Calculated properties

Formula & Space group & System & Method & Average volume per atom [A^3/atom] & measured \\
\hline
2H-SnS₂ & #164 & +1% biaxial strain in the (0001) plane & vdW-DF-cx & 22.9 & - \\
ZrNiCu & #189 & - & DFT-PBE & 15.1 & - \\
Al₃As₂Sb & #156 & -0.75% uniaxial strain along [1-100] & DFT-PBEsol & 24.9 & - \\
Co₆ZnGeC₂ & #123 & - & DFT-PBEsol & 10.1 & - \\
MnFeCo₆ & #123 & at 6 GPa & MACE-MPA-0 (machine-learned potential) & 10.8 & - \\
Pb3HfTi2O9 & Cmmm & - & CHGNet 0.3.0 (machine-learned potential) & 13.3 & - \\
W & - & - & DFT (r2SCAN) & 16.0 & volume = 15.85 Å³/atom (298 K, diffraction) \\
PbGe₂SiO₈ & #143 & - & SevenNet-l3i5 (machine-learned potential) & 19.6 & - \\
NbVO₅ & #8 & - & DFT-PBE & 13.4 & - \\
Pd3Cu3Sn2 & R3m & - & DFT-PBEsol & 14.9 & - \\
LiF & Fm-3m & - & DFT (LDA) & 7.4 & volume = 8.17 Å³/atom (diffraction) \\
H₂CdO₂ & #164 & -1% uniaxial strain along [0001] & MACE-MPA-0+D3(BJ) (machine-learned potential) & 10.0 & unstrained H2CdO2 (Cm): volume = 9.85 Å³/atom (diffraction) \\